DFT results

Within r2SCAN meta-GGA, ordered In0.5Ga0.5As in Cm is found to have a lattice parameter a of 21.67 Å, a b of 4.165 Å, a length of lattice vector c of 7.215 Å, a density ρ of 5.425 g/cm^3, an average nearest-neighbor distance of 2.512 Å and a conventional-cell β of 109.4 deg.
Silicon incorporated on the germanium sublattice (SiGe) in Ge1 Ru1 Ti1 in P4/nmm (on 1 of 8 sublattice sites) was studied in rev-vdW-DF2 (remark: doubtful: it includes the strain energy of another functional's geometry), where its substitutional energy equals -0.30 eV.
Within r2SCAN meta-GGA, germanium incorporated on the aluminum sublattice (GeAl) in Al2 Li1 Rh1 in Fm-3m (on 1 of 16 sublattice sites) is found to have a density of states within about 0.4 eV of the Fermi energy of 0.344 states/eV per atom.
The (110) surface plane of CsCl-type RuSi (8.2 Å thick layer) was studied in GGA-PBEsol, where its WF equals 4.99 eV.
Within GGA-PBEsol, a two-dimensional (2D) nanosheet of orthorhombic SnSe in Pnma (N = 2 layers) is found to have an IP of 4.46 eV. As measured, SnSe (orthorhombic (GeS-type, Pnma)) has an ionisation energy of 4.92 eV ((100) face, XPS secondary cut-off).
Within PET-OMat-S (machine-learned potential), Ag2 Cu1 Sb1 in Pmn21 is found to have an average volume per atom of 18.3 Å3/atom.
Within PW91, a neutral Se-on-S antisite in a sheet of B6C3SeS2 (36-atom cell) (remark: doubtful) is found to have an electron affinity (EA) of 3.62 eV.
The (11-20) surface plane of ordered Cd0.5Hg0.5S0.75Se0.25 in P3m1 (10.7 Å thick layer) was studied in HSE06 hybrid DFT, where its calculated direct band gap equals 2.076 eV.
The (001) surface plane of Li1 Sc1 Te4 in P21/c (3.5 Å thick layer) was studied in GGA-PBE, where its IP equals 4.71 eV.
Within GGA-PBEsol, the (010) surface plane of Ga5 In1 P6 in Cm (17.5 Å thick layer) is found to have an electron affinity (EA) of 4.38 eV.
The (11-20) surface plane of α-CuGaO2 (4.5 Å thick layer) was studied in r2SCAN+D4, where its surface formation energy equals 1.46 J m-2.
Within r2SCAN meta-GGA, the (11-20) surface plane of C1 Si3 in P3m1 (10.1 Å thick layer) is found to have a WF of 4.67 eV.